| compound | symmetry | system | method | remark | result | experiment |
|---|---|---|---|---|---|---|
| GaCr2AuO4 | C2/m | (001) biaxial strain ε_∥ = -1%, ordered-cell indexing | DFT (PBEsol) | not the ground state | a-axis lattice constant 12.50 angstrom; lattice parameter b 2.898 angstrom; lattice parameter c 5.061 angstrom | - |
| L12 AuAg3 | Pm-3m | - | DFT (r2SCAN) | - | a-axis lattice constant 4.109 angstrom | - |
| CoNiB | Ima2 | Mn substituting for Co, 12.5% Mn | DFT (r2SCAN) | - | a-axis lattice constant 4.187 angstrom; lattice parameter b 4.997 angstrom; lattice parameter c 4.981 angstrom; ⟨d⟩ from the doped site to its 15 NNs 2.476 angstrom; atomic volume change ΔΩ/Ω_0 1.167 % | - |
| MoTiS2Se2 | P3m1 | - | PBE+D3(BJ) | - | a-axis lattice constant 3.285 angstrom; lattice parameter c 12.18 angstrom | - |
| AlIn2As3 | P3m1 | Ge dopant on an Al site (Ge_Al), 1 out of 4 | DFT (PBE) | - | a-axis lattice constant 4.294 angstrom; lattice parameter c 10.44 angstrom; ⟨d⟩ from the doped site to its 4 NNs 2.610 angstrom; atomic volume change ΔΩ/Ω_0 1.186 % | - |
| cubic PdSe2 | - | Sb dopant on a Se site (Sb_Se), 1 out of 16 | DFT (r2SCAN) | - | a-axis lattice constant 6.258 angstrom; ⟨d⟩ from the doped site to its 4 NNs 2.632 angstrom; atomic volume change ΔΩ/Ω_0 1.002 % | - |
| TaSSe | P3m1 | - | PBE+D3(BJ) | - | a-axis lattice constant 3.363 angstrom; lattice parameter c 24.70 angstrom | - |
| GaInN2 | Pmn21 | - | DFT (PBEsol) | - | a-axis lattice constant 3.343 angstrom; lattice parameter b 5.880 angstrom; lattice parameter c 5.409 angstrom; theoretical density 6.640 g/cm^3; average nearest-neighbor distance 1.989 angstrom; shortest interatomic distance 1.926 angstrom | - |
| rock-salt EuO | - | - | DFT (PBEsol) | - | a-axis lattice constant 4.965 angstrom | a = 5.144 Å (rock salt, 300 K) |
| Sc2Sb2SeS2Te3 | - | 2D form | DFT (PBEsol) | - | a-axis lattice constant 3.927 angstrom; lattice parameter b 7.050 angstrom; average nearest-neighbor distance 2.681 angstrom; thickness between the outermost atoms 6.881 angstrom; average distance between Se and its 3 nearest neighbours 2.728 angstrom; average distance between S and its 3 nearest neighbours 2.604 angstrom | - |
| MgVCrO4 | Imma | Pb substituting for V, 1 in 4 | DFT (PBEsol) | - | a-axis lattice constant 6.074 angstrom; lattice parameter b 5.972 angstrom; lattice parameter c 8.367 angstrom; ⟨d⟩ from the doped site to its 6 NNs 2.329 angstrom; atomic volume change ΔΩ/Ω_0 5.595 % | - |
| BiSb3Se3Te3 | P1 | - | PBE+D3(BJ) | - | a-axis lattice constant 4.180 angstrom; lattice parameter b 7.226 angstrom; lattice parameter c 10.12 angstrom | - |
| Al2CoO4 | Fd-3m | - | DFT (LDA) | - | a-axis lattice constant 8.010 angstrom | a = 8.108 Å (spinel, 8% Co on B site, X-ray diffraction) |
| NbTa2C3 | P-6m2 | O dopant on a C site (O_C) (next to 2 Nb and 3 Ta), 1 out of 18 | DFT (r2SCAN) | - | a-axis lattice constant 3.701 angstrom; lattice parameter c 13.24 angstrom; ⟨d⟩ from the doped site to its 5 NNs 2.204 angstrom; atomic volume change ΔΩ/Ω_0 -0.235 % | - |
| Sr2NiTeO6 | I4/m | - | DFT (r2SCAN) | not the ground state | a-axis lattice constant 5.549 angstrom; lattice parameter c 8.033 angstrom | - |
| Pb2SSe | P4/mmm | - | DFT (r2SCAN) | - | a-axis lattice constant 4.299 angstrom; lattice parameter c 6.085 angstrom; theoretical density 7.759 g/cm^3; average nearest-neighbor distance 3.040 angstrom; average distance between S and its 6 nearest neighbours 3.041 angstrom | - |